Simulation summary

According to PBEsol+D3(BJ), the potassium tin sulfide K₄SnS₄ in No. 215 has a cell volume per atom of 27.8 Å³ per atom.
According to WC, the scandium yttrium oxide ScYO₃ in No. 161 (remark: doubtful) has a me* of 2.03 m_0.
According to PBE, intermetallic YNbPtZn in No. 6 (+0.5% biaxial strain in the (001) plane) has a N(E) within ~0.2 eV of EF of 0.885 states/eV per atom, an avg. Fermi velocity vF of 2.554 10⁵ m/s, a strain-induced change in total energy of 0.333 meV per atom and a direction-averaged in-plane stress σip (positive for tension) of 0.643 GPa.
At the PBE+D3(BJ) level, 1T-TaSe₂ (at 2 GPa) shows a N(E) within ~0.2 eV of EF of 0.463 states/eV per atom and an avg. Fermi velocity vF of 6.009 10⁵ m/s.
According to r2SCAN, the cesium cadmium lead bromide Cs₄CdPb₃Br₁₂ in No. 229 (-1.2% biaxial strain in the (001) plane) has a mass density of 4.729 g/cm3, an average nearest-neighbor distance of 3.094 Å, a minimum first-shell distance around Cs of 4.080 Å, a maximum distance from Cs to its first-shell neighbors of 4.116 Å and a perpendicular strain ε⊥ along the (001) normal of 0.467 %.
At the LDA level, the lanthanum boride LaB₆ in No. 221 (at 2 GPa) shows a cell volume per atom of 9.8 Å³ per atom. In the lab, LaB6 (Pm-3m) at ambient pressure shows a volume of 10.26 Å³/atom (diffraction).
According to SevenNet-l3i5 (machine-learned potential), the barium silver antimonide Ba₂AgSb in No. 225 (+3% biaxial strain in the (001) plane, other dimensions held) has a strain-induced change in total energy of 12.68 meV per atom and a direction-averaged in-plane stress σip (positive for tension) of 1.733 GPa.
According to PBEsol, the magnesium cadmium zinc oxide Mg₂Cd₃Zn₃O₈ in No. 156 (+2.4% biaxial strain in the (11-20) plane, other dimensions held) (remark: doubtful: the gap is so narrow that the bands may be inverted) has a hole eff. mass (directional harmonic avg.) of 0.487 m_0.
At the r2SCAN level, Ga₃PSb₂ in No. 44 (-3.6% biaxial strain in the (010) plane) shows a strain-induced change in total energy of 30.31 meV per atom and a direction-averaged in-plane stress σip (positive for tension) of -5.349 GPa.
According to PBE, A7 Sb (+2% biaxial strain in the (0001) plane) (remark: without LO-TO splitting) has a top zone-centre optical mode of 138 cm⁻¹. In experiments on unstrained Sb (rhombohedral beta-phase (grey arsenic type), R-3m), the highest zone-centre phonon is 149.2 cm⁻¹ (Raman spectroscopy).
At the PBEsol level, the yttrium aluminum oxide YAlO₃ in No. 160 shows a hole eff. mass (directional harmonic avg.) of 0.806 m_0.
At the PBEsol level, In₃P₂As in No. 44 (remark: doubtful: the gap is so narrow that the bands may be inverted) shows a hole eff. mass (directional harmonic avg.) of 0.055 m_0.
According to PBEsol, a two-dimensional (2D) nanosheet of tungsten telluride WTe₂ has a lattice constant a of 3.496 Å, an average nearest-neighbor distance of 2.713 Å, a vertical height h between the lowest and highest atoms of 3.626 Å, a minimum first-shell distance around W of 2.713 Å and a maximum distance from W to its first-shell neighbors of 2.713 Å.
At the r2SCAN level, Ga₄PAs₂Sb in No. 6 (-1.5% biaxial strain in the (100) plane) shows a strain-induced change in total energy of 5.965 meV per atom and a direction-averaged in-plane stress σip (positive for tension) of -2.599 GPa.
According to SevenNet-l3i5 (machine-learned potential), PrAu2Al2 in P4/nmm (-1.5% biaxial strain in the (110) plane) has a strain-induced change in total energy of 2.626 meV per atom and a direction-averaged in-plane stress σip (positive for tension) of -1.322 GPa.
According to r2SCAN0, La2PbTiO6 in R-3 has a calculated band gap Eg of 4.00 eV.